Simulation summary

2H-tungsten diselenide [P63/mmc], under uniaxial strain of -3% in the [0001] direction | GW (G0W0 from PBE) | computed minimum vertical band gap: 1.888 eV [lab value: unstrained WSe2 (P63/mmc): smallest direct gap 1.62 eV (spectroscopic ellipsometry)]
VSnPtSe6 [P3m1] | rev-vdW-DF2 | electronic density of states near the Fermi level (within about 0.2 eV): 0.371 states/eV per atom | spin polarization around the Fermi energy: 71.63 % | largest local spin magnetic moment μ_spin: 1.437 Bohr magnetons
Ge3S4Se2 [P-3m1] | DFT-HSE06 | computed minimum vertical band gap: 1.066 eV
gallium(II) selenide, two-dimensional structure, keeping the GaTe lattice | DFT-PBEsol | E_vac − E_VBM: 5.74 eV